Computed values

1. cubic PtCoMnMg in F-43m, with the lattice vectors of MgMnRhPt: DFT (PBEsol) Debye temperature from elastic constants 312.1 K
2. orthorhombic Rh4La3Ge4 in Immm, under biaxial strain of +3% in the (001) plane: SCAN+rVV10 average DOS within approximately ±0.4 eV of the Fermi level 0.614 states/eV per atom
3. monoclinic NbTaPb4Li6N8 in C2: LC-ωPBE theoretical min. direct gap 7.218 eV, median energy of optical excitations 10.48 eV
4. trigonal CdAg3KC6N6 in P312: HLE16 average electron effective mass 1.31 m_0
5. InAl3AsSb3 in R3m: OFR2 ΔHf -0.25 eV/atom
6. rhombohedral BiTiPb2Se6 in R-3: DFT (PBEsol) ΔHf -0.49 eV/atom
7. monoclinic OsRbOBr4 in C2/m: DFT-LDA (remark: doubtful: it includes the strain energy of another functional's geometry) ΔHf -1.19 eV/atom
8. cubic W2Ta12TiZr in Fm-3, +3% strain applied along the [110] axis: SCAN+rVV10 average DOS within approximately ±0.4 eV of the Fermi level 0.972 states/eV per atom
9. monoclinic C4H9NO4Se in Pc: r2SCAN+D3(BJ) average electron effective mass 2.67 m_0
10. tetragonal ZnCu2CrN in P4/mmm, under biaxial strain of -3% in the (001) plane: PBEsol+SOC net magnetic moment μ 0.23 μB/atom
11. orthorhombic Au5Mn in Pmmn, in the ferromagnetic phase: DFT-LDA net magnetic moment μ 0.71 μB/atom
12. monoclinic IrHf5 in C2/m, with the lattice vectors of Ta5Ir: DFT (r2SCAN) theoretical electronic band gap 0.00 eV
13. MnCu2Ga in P4/mmm: LDA+SOC (remark: not the ground state) theoretical electronic band gap 0.00 eV
14. trigonal SnAl2Fe3 in P-3m1: DFT-LDA minimum optical phonon frequency ω_min at the Γ point (imaginary modes negative) 162.2 cm^-1
15. tetragonal Bi2MgCaRb2 in P-4m2: PET-OMat-S+D3(BJ) (machine-learned potential) minimum optical phonon frequency ω_min at the Γ point (imaginary modes negative) 50.52 cm^-1
16. monoclinic C4H6O2 in P21/c, under an applied pressure of 3 GPa: r2SCAN+D4 atomic volume 7.3 Å3/atom; vs experiment: C4H6O2 (P21/c) at ambient pressure: volume = 8.96 Å³/atom (180 K, diffraction)
17. monoclinic SnSr2Ba2GeS8 in Pm: DFT (r2SCAN) ΔHf -1.67 eV/atom
18. monoclinic Cr2MoVC2 in Pm: HSE03 average DOS within approximately ±0.2 eV of the Fermi level 0.551 states/eV per atom
19. monoclinic Cd2SO4 in P2/c: MACE-MPA-0+D3(BJ) (machine-learned potential) (remark: doubtful; without LO-TO splitting) maximum zone-center phonon frequency (no LO-TO splitting) 1079 cm^-1
20. orthorhombic InCu4Au in Cmmm: r2SCAN+rVV10 atomic volume 13.8 Å3/atom
21. orthorhombic Cu3PbS2Se2 in Fmm2: hybrid DFT (HSE06) theoretical electronic band gap 0.00 eV
22. cubic Al2AgCo in Fm-3m: DFT (PBEsol) atomic volume 13.5 Å3/atom
23. MgCd5ZnTe7 in R3m, -2% uniaxial strain along [11-20]: DFT (PBEsol) average electron effective mass 0.08 m_0
24. tetragonal Al2Rh3Mo in P4/mmm, +1.5% strain applied along the [001] axis: DFT (PBEsol) atomic volume 13.6 Å3/atom